Simulation summary

PBE+U predicts that barium iron niobate (Ba2FeNbO6) in #123 (P4/mmm-ordered, unlike-pair fraction 33%) has an electronic DOS in a window of about ±0.4 eV centered on the Fermi energy of 0.043 states/eV per atom, a near-EF spin polarization of 34.57 % and a largest on-site spin moment of 4.292 μ_B. r²SCAN gives Mo1 Re1 S4 in #187 an electronic DOS in a window of about ±0.2 eV centered on the Fermi energy of 0.586 states/eV per atom. GGA-PBEsol gives Cl3 Li1 Nb1 in #194 a c11 of 44.12 GPa, a c12 of 36.40 GPa, a c13 of 12.60 GPa, a c33 of 71.46 GPa and a c44 of -0.90 GPa. GGA-PBEsol predicts that Mg1 S1 Se1 Zn1 in #156 (+2.4% equibiaxial strain in (0001)) has a conduction-band effective mass of 0.14 m₀. MACE-MPA-0+D3(BJ) (machine-learned potential) predicts that Lu1 O3 Y1 in #155 (remark: without LO-TO splitting) has a highest phonon wavenumber at q = 0 (without LO–TO splitting) of 588 cm⁻¹. GGA-PBEsol predicts that Fe2 Mn2 Ni11 Pd1 in #38 (+2% equibiaxial strain in (100)) has an electronic DOS in a window of about ±0.4 eV centered on the Fermi energy of 0.851 states/eV per atom, a near-EF spin polarization of -24.81 %, a largest on-site spin moment of 3.326 μ_B, a ΔE vs. the undeformed cell of 6.618 meV atom⁻¹ and a mean biaxial stress (tension positive) of 4.648 GPa. PET-OMAD-S (machine-learned potential) predicts that Cd3 Pb2 Se6 Zn1 in #123 (under an applied pressure of 1 GPa) has a V/N of 23.5 Å^3/atom. PET-OMat-S+D3(BJ) (machine-learned potential) gives wurtzite copper(I) chloride in #186 (remark: without LO-TO splitting) a highest phonon wavenumber at q = 0 (without LO–TO splitting) of 277 cm⁻¹. Experiment gives CuCl (F-43m) a highest zone-centre phonon of 173 cm⁻¹ (single crystal, 80 K, Raman). Tersoff (force field) gives Si in Ia-3 a V/N of 18.3 Å^3/atom. In the lab, it shows a volume of 18.26 Å³/atom (diffraction). GGA-PBE predicts that SnGe5N8 in F-43m (+1.6% uniaxial strain along [001], other dimensions held) has a ΔE vs. the undeformed cell of 2.262 meV atom⁻¹ and an applied uniaxial stress (σ > 0 for tension) of 4.779 GPa. DFT-LDA predicts that orthorhombic osmium diboride in #59 has an electronic DOS in a window of about ±0.2 eV centered on the Fermi energy of 0.207 states/eV per atom. DFT-LDA gives Ca2 Cl2 O1 in #65 (remark: doubtful) a directionally averaged hole effective mass (harmonic mean) of 1.245 m₀. PW91 predicts that HfZrO4 in P-4m2 (+2.4% biaxial strain in the (001) plane) has a theoretical Eg of 3.81 eV. GGA-PBEsol gives LaSb2 in Cmce (+2.4% biaxial strain in the (001) plane) a longest Sb bond length in the first coordination shell of 3.434 Å and a lattice strain perpendicular to the (001) planes of -2.852 %. PET-OMat-S+D3(BJ) (machine-learned potential) predicts that Hg1 Mg1 Se2 in #6 (+0.5% equibiaxial strain in (001)) has a V/N of 27.7 Å^3/atom. rev-vdW-DF2 gives As1 Sb1 Sn2 Te5 in #156 a V/N of 31.1 Å^3/atom. GGA-PBE predicts that Sc in Im-3m has an electronic DOS in a window of about ±0.4 eV centered on the Fermi energy of 2.261 states/eV per atom, a G_VRH of 10.79 GPa, a modulus of elasticity (Hill average) of 30.35 GPa, an energy relative to hcp of 104.2 meV atom⁻¹ and a Poisson's ratio (Hill) of 0.406. When Sc (P63/mmc) is measured, the Young's modulus is 75.5 GPa (296 K, low reliability). When Sc (hcp, α, P63/mmc) is measured, the Poisson's ratio is 0.279 (298 K). When Sc (α, close-packed hexagonal, P63/mmc) is measured, the shear modulus is 29.1 GPa (300 K). PBE+D3(BJ) predicts that Ga3 In1 Se2 Te2 in #156 (+1% [0001] uniaxial strain) (remark: without LO-TO splitting) has a highest phonon wavenumber at q = 0 (without LO–TO splitting) of 281 cm⁻¹. GGA-PBEsol predicts that Hf1 O8 Zr3 in #121 (remark: doubtful) has a directionally averaged hole effective mass (harmonic mean) of 1.608 m₀. MACE-MPA-0 (machine-learned potential) gives Ge1 O8 Pb1 Si1 Zr1 in #3 a K0 of 175 GPa. GGA-PBEsol gives In2 Mg5 in #12 (+2% equibiaxial strain in (100)) a longest Mg bond length in the first coordination shell of 3.871 Å and a lattice strain perpendicular to the (100) planes of -1.813 %. SCAN gives rutile vanadium dioxide in #136 (+2.4% equibiaxial strain in (110)) a magnetic moment per atom of 0.33 μB/atom. HSE06@PBE predicts that Zr2O3S in Pmm2 (on the lattice of Zr2O3Se) has a theoretical Eg of 3.21 eV. GW (G0W0 from PBE) predicts that Au2 K1 Li1 S2 in #38 (-0.8% equibiaxial strain in (001)) has a theoretical lowest direct bandgap of 3.113 eV. DFT-LDA predicts that a sheet of MoSSe has a mean in-plane stiffness (2D Young's modulus) of 128.6 N/m. r²SCAN predicts that Ge1 Si5 in #119 (-0.75% equibiaxial strain in (001)) has a V/N of 20.3 Å^3/atom. Stillinger-Weber (force field) predicts that Hg1 Te2 Zn1 in #156 (+1.5% [0001] uniaxial strain) has a V/N of 31.1 Å^3/atom. vdW-DF-cx predicts that Ir1 Nb2 O8 W1 in #35 (remark: doubtful: it includes the strain energy of another functional's geometry) has a ΔHf of -2.13 eV atom⁻¹. rigid-ion Morse (force field) gives Mg1 O2 Zn1 in #26 (+1% [100] uniaxial strain) a softest optical mode frequency at q = 0 (negative if unstable) of 99.13 cm⁻¹. PET-OMat-S (machine-learned potential) predicts that Cd1 Eu6 In1 in #187 has a V/N of 34.7 Å^3/atom. GGA-PBE gives Ba1 O6 Pb1 Zr2 in #123 a V/N of 14.9 Å^3/atom. GGA-PBEsol gives Ag1 Ru3 in #65 (remark: without LO-TO splitting) a highest phonon wavenumber at q = 0 (without LO–TO splitting) of 253 cm⁻¹.